Computed values

[DFT (PBEsol)] Ag2S (space group No. 224): bulk modulus B_0 = 55 GPa
[MACE-MPA-0 (machine-learned potential)] CSiSnZr (space group No. 31): bulk modulus B_0 = 88 GPa
[Stillinger-Weber (force field)] Cd7Se2Te5 (space group No. 160): bulk modulus B_0 = 46 GPa
[DFT (PBEsol)] CoLiSc2 (space group No. 225): bulk modulus B_0 = 82 GPa
[MACE-MPA-0+D3(BJ) (machine-learned potential)] GeO4Zr (space group No. 119): bulk modulus B_0 = 171 GPa; vs experiment: GeO4Zr (I41/a): bulk modulus = 238 GPa
[PBE+D3(BJ)] NbSSe (space group No. 160): bulk modulus B_0 = 55 GPa
[GFN1-xTB (tight binding)] As2Ga5P2Sb (space group No. 119): bulk modulus B_0 = 61 GPa
[SevenNet-l3i5 (machine-learned potential)] AlGaN3Sc (space group No. 8): bulk modulus B_0 = 162 GPa
[SevenNet-l3i5 (machine-learned potential)] Ga2HgS4 (space group No. 40): bulk modulus B_0 = 36 GPa; vs experiment: Ga2HgS4 (I-4): bulk modulus = 48.4 GPa (powder, high-pressure XRD in methanol-ethanol)
[PET-OMAD-S (machine-learned potential)] CSi13 (space group No. 146): bulk modulus B_0 = 98 GPa
[SevenNet-0 (machine-learned potential)] InGa3AlP5 (space group Imm2): bulk modulus B_0 = 72 GPa
[PET-OMat-S (machine-learned potential)] Al4Ga4P5As3 (space group Cm): bulk modulus B_0 = 72 GPa
[PET-OMAD-S (machine-learned potential)] zinc-blende GaP: bulk modulus B_0 = 78 GPa; vs experiment: bulk modulus = 88.8 GPa (single crystal, 300 K, from single-crystal elastic constants)
[DFT (PBEsol)] GaAl2Sb3 (space group I-4m2): bulk modulus B_0 = 53 GPa
[DFT (PBEsol)] AsBiGaIn (space group No. 160): bulk modulus B_0 = 48 GPa
[MACE-MPA-0 (machine-learned potential)] BrCl3K4 (space group No. 47): bulk modulus B_0 = 18 GPa
[DFT (r2SCAN)] Hf3TiN4 (space group Pm-3m): bulk modulus B_0 = 290 GPa
[PET-MAD-S 1.6 (machine-learned potential)] CdMg2SeTe2 (space group P3m1): bulk modulus B_0 = 40 GPa
[DFT (PBE)] BrCuILi (space group No. 160): bulk modulus B_0 = 26 GPa
[PET-OMat-S (machine-learned potential)] CdHgSSe (space group No. 25): bulk modulus B_0 = 47 GPa
[PET-MAD-S 1.6 (machine-learned potential)] Cd5Se4Te (space group I-4m2): bulk modulus B_0 = 45 GPa
[DFT (PBEsol)] CaSr (space group No. 51): bulk modulus B_0 = 15 GPa
[DFT (PBEsol)] Cl12Cs4GeZr (space group No. 166): bulk modulus B_0 = 11 GPa
[PET-OMAD-S (machine-learned potential)] In2Al2PSbAs2 (space group C2): bulk modulus B_0 = 59 GPa